First-principles data

[DFT-PBE] Sr2ZrFeO6 (Fm-3m), [110] axis strained uniaxially by -0.8%: calculated electronic band gap = 0.0 eV
[revTPSS] monoclinic Ga2S3 (Cc): calculated electronic band gap = 2.1 eV; vs expt.: band gap 2.8 eV
[DFT-PBE] Ti2Sn (P6_3/mmc), pressurized to 10 GPa: calculated electronic band gap = 0.0 eV
[DFT (r2SCAN)] ordered Ga0.8Al0.2P (R3m): calculated electronic band gap = 1.9 eV
[DFT-PBE] CrFeAs2 (Pmc2_1): calculated electronic band gap = 0.0 eV
[GW (G₀W₀@PBE)] half-Heusler TaFeSb (F-43m), +3% uniaxial strain along [110], other dimensions held: calculated electronic band gap = 0.5 eV; vs expt.: unstrained TaFeSb (F-43m): band gap 0.53 eV (room-temperature FTIR reflectance)
[r2SCAN+rVV10] RbNaO (P4/nmm): calculated electronic band gap = 1.3 eV
[DFT (r2SCAN)] LiBiHfTiO6 (F-43m), pressurized to 6 GPa: calculated electronic band gap = 1.9 eV
[DFT (r2SCAN)] CrHfN2 (P4/mmm): calculated electronic band gap = 0.0 eV
[HSE06@PBE] K2ClBr (R-3m): calculated electronic band gap = 5.8 eV
[DFT (r2SCAN)] IrPt3Si4 (Pm), +1.2% biaxial strain in the (010) plane: calculated electronic band gap = 0.0 eV
[PBE+D3(BJ)] TaWS4 (P-6m2), ε_biax = +2% in the (0001) plane, all other strains zero: calculated electronic band gap = 0.0 eV